First-principles data

We ran PET-OMat-S+D3(BJ) (machine-learned potential) on a neutral P vacancy in zinc-blende InP (space group F-43m) (32-atom cell, In-rich) and found that its formation enthalpy is 1.83 eV. When orthorhombic Sr2Si (space group Pnma) is calculated with DFT-PBE, the a-axis length is 8.129 Å, the b is 5.151 Å, the c is 9.608 Å, the mass density is 3.357 g/cm3, the mean nearest-neighbour distance is 3.208 Å and the minimum nearest-neighbour distance is 3.183 Å. Measurements on it find a = 8.11, b = 5.15, c = 9.54 Å (diffraction, on the paper's own axes). We ran WC on a neutral H interstitial (H_i) in K6Si2O7 (space group P21/c) (30-atom cell) and found that its net spin magnetization integrated over the cell is 0.993 μ_B and its largest local magnetic moment (spin contribution) is 0.440 μ_B. We ran MACE-MPA-0 (machine-learned potential) on the (10-10) surface plane of PdNi2 (space group P-3m1) (6.9 Å film) and found that its surface energy γ is 1.85 J m-2. We ran HSE06@PBE on a two-dimensional (2D) nanosheet of Al2SeS (space group P-3m1) (1 layer) (remark: doubtful) and found that its E_vac − E_CBM is 3.66 eV. When InGaPSb (space group Pmm2) is calculated with HSE06+D3(BJ) (remark: doubtful: it includes the strain energy of another functional's geometry), the mixing enthalpy with respect to P-4m2 In2PSb and P-4m2 Ga2PSb is 20.08 meV per atom. We ran DFT-r2SCAN on a substitutional Si impurity at the B site (SiB) in AlBN2 (space group Pmc21) (1 in 16) and found that its substitution energy is 1.57 eV. When a two-dimensional (2D) nanosheet of SnGeSSe3 (space group Pm) (2 layers) is calculated with r2SCAN+D3(BJ), the calculated VBM–CBM gap is 0.39 eV. When a neutral C interstitial (C_i) in TiWAl6 (space group P4/mmm) (32-atom cell, from the pure elements) is calculated with MACE-MPA-0 (machine-learned potential), the formation enthalpy is 1.16 eV. We ran DFT-PBE on the (0001) surface plane of alpha-quartz SiO2 (space group P3121) (7.4 Å film) and found that its E_vac − E_CBM is 4.92 eV. Experiment gives SiO2 (amorphous) an electron affinity of 0.9 eV (298 K). When In5GaN6 (space group P31m) is calculated with DFT-r2SCAN, the a-axis length is 6.038 Å and the c is 5.626 Å. We ran DFT-PBEsol on InAs (space group P3m1) and found that its a-axis length is 4.296 Å and its c is 7.065 Å.